DFT results

RbNaTeI₆ [P312] by r2SCAN → cell volume per atom 48 Å³/atom
AuAgCl₆ [R3̄], -1% biaxial strain parallel to (0001) by PBEsol+D3(BJ)-ATM → cell volume per atom 22 Å³/atom
PtSi2 [Pnnm] by r2SCAN+D3(BJ)+SOC → cell volume per atom 16 Å³/atom
SrIr₂B₂N [I4/mmm], P = 5 GPa by mBEEF → cell volume per atom 12 Å³/atom
RuAl [R-3m] by SCAN → cell volume per atom 13 Å³/atom [experiment: RuAl (Pm-3m): volume 13.39 Å³/atom (diffraction)]
LaHF2 [R3m] by HSE06+D3 → cell volume per atom 13 Å³/atom
Co₂Al₃ [P3̄m1] by SevenNet-l3i5 (machine-learned potential) → cell volume per atom 14 Å³/atom
TaNbAs₂O₁₀ [Amm2] by HSE06 → cell volume per atom 15 Å³/atom
ordered Mg₀.₄Zn₀.₆O [Imm2] by PET-OMAD-S (machine-learned potential) → cell volume per atom 12 Å³/atom
V₂Pt [Fmmm] by HISS → cell volume per atom 14 Å³/atom
alpha-SrSiO3 [C2/c], -0.8% biaxial strain in the (100) plane by r2SCAN → cell volume per atom 15 Å³/atom [experiment: unstrained SrSiO3 (C2/c): volume 14.92 Å³/atom (293 K, diffraction)]
HfZrIn [I4mm] by r2SCAN → cell volume per atom 22 Å³/atom
ordered In₀.₂₅Al₀.₇₅As [P3m1] by GFN1-xTB (tight binding) → cell volume per atom 23 Å³/atom
RuNiGaAl [Pmmm] by PET-OMat-S (machine-learned potential) → cell volume per atom 13 Å³/atom
LuCuSi [P63mc] by WC → cell volume per atom 17 Å³/atom [experiment: LuCuSi (P63/mmc): volume 17.33 Å³/atom (diffraction)]
Ta₂V₂Si₄Sb₃P [I4mm] by PBEsol → cell volume per atom 16 Å³/atom
Ga₅AlN₅As [P3m1] by r2SCAN+rVV10 → cell volume per atom 13 Å³/atom
alpha-Ti [P6₃/mmc], +1% biaxial strain parallel to (101̄0) by optB86b-vdW → cell volume per atom 17 Å³/atom [experiment: unstrained Ti (P63/mmc): volume 17.66 Å³/atom (diffraction)]
Nb₂Ta₃V [R3̄m] by HSE06 → cell volume per atom 18 Å³/atom
BaSrAg₄Ge₂Si₂ [Amm2] by HSE06 → cell volume per atom 22 Å³/atom
YBr2Cl [P1] by PET-OMat-S+D3(BJ) (machine-learned potential) → cell volume per atom 33 Å³/atom
LaCo [R3̄m] by r2SCAN → cell volume per atom 26 Å³/atom
Ti₃C₂N [P3̄m1], [11̄00] axis strained uniaxially by +2.4% by HSE06 → cell volume per atom 10 Å³/atom
Ag2CdZrS4 [I-42m] by PET-MAD-S 1.6+D3(BJ) (machine-learned potential) → cell volume per atom 24 Å³/atom